Calculated properties

The (100) surface of PdAu2In (I-4m2) (4.1 Å film) was studied in r2SCAN meta-GGA, where its surface energy σ equals 1.07 J/m2.
The Se_S defect in silver copper sulfide (Cmcm) (1 in 8) was studied in r2SCAN meta-GGA, where its unit-cell edge length a equals 3.946 Å, its b-axis lattice constant equals 6.829 Å, its unit-cell parameter c equals 8.247 Å, its average of the 5 shortest interatomic distances from the doping site equals 2.467 Å and its atomic volume change ΔΩ/Ω_0 equals 1.007 %.
Within SOGGA, a MgNi3(0001) slab (P6_3/mmc) (4.1 Å film) (remark: doubtful: it includes the strain energy of another functional's geometry) is found to have a surface energy σ of 1.81 J/m2.
Within r2SCAN+D3(BJ), V2Sn2S5Se3 (Pm) is found to have a near-Fermi-level density of states (DOS, window half-width ≈ 0.4 eV) of 0.433 states/eV per atom, a spin polarization near E_F of 67.04 % and a highest spin moment of any atom of 1.303 μB.
The Vac_Co (q = 0) defect in Fe2CoAl4 (I4/mmm) (28-atom cell) was studied in r2SCAN meta-GGA (remark: doubtful: the average over energy may be far from the value at the Fermi level itself, and can even change the other way), where its near-Fermi-level density of states (DOS, window half-width ≈ 0.4 eV) equals 0.670 states/eV per atom.
a CaAu2In2(100) slab (I4/mmm) (4.3 Å film) was studied in rMS-RPBEl, where its work function φ equals 3.83 eV.
The Vac_Si (q = 0) defect (site 3 of 5) in ordered Sn0.0625Si0.4375Ge0.5 (Pmm2) (32-atom cell) was studied in r2SCAN meta-GGA, where its average outward breathing displacement of the defect's nearest neighbours equals -0.193 Å and its largest displacement magnitude among host-lattice atoms equals 0.301 Å.
Within r2SCAN+SOC, TaMoN (P4/nmm) is found to have an E_form of -0.88 eV/atom.
Na3Sr3La3O2F16 (P1) (far pair) was studied in r2SCAN meta-GGA (remark: doubtful: the reference from which the result counts may be unsound), where its E(pair) − E(isolated defects) equals -0.035 eV.
Within HISS, the Si_Mn (q = 0) defect (site 2 of 2) in Na2MnSiSe4 (P-4) (32-atom cell) is found to have a calculated widest band gap in the vicinity of the Fermi level of 1.986 eV, a calculated E_gap (HOMO-LUMO) of 1.986 eV, a total spin magnetic moment of the cell of 5 μB and a highest spin moment of any atom of 4.556 μB.
Within r2SCAN meta-GGA, a GaAl3P3As(11-20) slab (P3m1) (7.8 Å film) is found to have an ionization potential (IP) of 5.93 eV.
Within vdW-DF2, the O_F defect in Cs2CaMnF6 (Fm-3m) (1 in 18) is found to have a total spin magnetic moment of the cell of 14 μB and a highest spin moment of any atom of 4.550 μB.
a RhPdZnAl(110) slab (P4mm) (10.7 Å film) was studied in PET-MAD-S 1.6 (machine-learned potential), where its surface energy σ equals 1.67 J/m2.
The Se_Au (q = 0) defect in KNaAu2Se2 (Amm2) (24-atom cell, from the pure elements) was studied in r2SCAN meta-GGA, where its formation energy equals 0.96 eV.
YPdAs (P31m) was studied in r2SCAN+D3(BJ)-ATM, where its calculated E_gap (HOMO-LUMO) equals 0.000 eV.
Within DFT (PBEsol), a CaZnSn(110) slab (F-43m) (9.3 Å film) is found to have a work function φ of 3.74 eV.
When Zn2V2O7 (C2/m) is measured, the volume is 12.71 Å³/atom (diffraction). beta-zinc pyrovanadate (C2/m) was studied in PET-OMAD-S (machine-learned potential), where its average volume per atom equals 12.0 Å³ per atom.
CuSnBiTe3 (P2_1/m) was studied in r2SCAN meta-GGA, where its unit-cell edge length a equals 9.279 Å, its b-axis lattice constant equals 4.332 Å, its unit-cell parameter c equals 9.876 Å, its density ρ equals 6.700 g/cc, its average nearest-neighbor distance ⟨d_NN⟩ equals 2.858 Å and its lattice parameter β (conventional cell) equals 104.9 degrees.
The N_C (q = 0) defect (site 1 of 2) in Nb3AlC2N2 (P3m1) (32-atom cell, from the pure elements) was studied in vdW-DF-cx (remark: doubtful: it includes the strain energy of another functional's geometry), where its formation energy equals -2.44 eV.
A sheet of nickel perrhenate (P-3m1) (2 layers) was studied in HISS, where its E_vac − E_CBM equals 4.46 eV.
Within rev-vdW-DF2, Sn6AsP2Se6 (C2/m) is found to have a near-Fermi-level density of states (DOS, window half-width ≈ 0.4 eV) of 0.277 states/eV per atom and an alloy formation enthalpy from the R-3m parent compounds Sn2PSe2 and Sn2AsSe2 of 1.302 meV per atom.
In the lab, CoPS (pyrite-type derivative) shows a density of 5.08 g/cm³ (298 K, tetragonal, X-ray density). cobalt phosphosulfide (Pmn2_1) was studied in r2SCAN meta-GGA, where its unit-cell edge length a equals 3.370 Å, its b-axis lattice constant equals 4.436 Å, its unit-cell parameter c equals 5.386 Å, its density ρ equals 5.030 g/cc, its average nearest-neighbor distance ⟨d_NN⟩ equals 2.184 Å and its mean P–neighbor distance (4 nearest neighbors) equals 2.211 Å.
Within r2SCAN meta-GGA, a Sr2Pd2Ga(100) slab (Fdd2) (10.1 Å film) (remark: doubtful: it includes the strain energy of another functional's geometry) is found to have a surface energy σ of 0.90 J/m2.
The Bi_Si defect (next to 2 Co and 2 Ni) in Co3NiSi8 (P4/mmm) (1 in 32) was studied in r2SCAN meta-GGA, where its unit-cell edge length a equals 3.791 Å, its unit-cell parameter c equals 10.77 Å, its average of the 4 shortest interatomic distances from the doping site equals 2.472 Å and its atomic volume change ΔΩ/Ω_0 equals 2.563 %.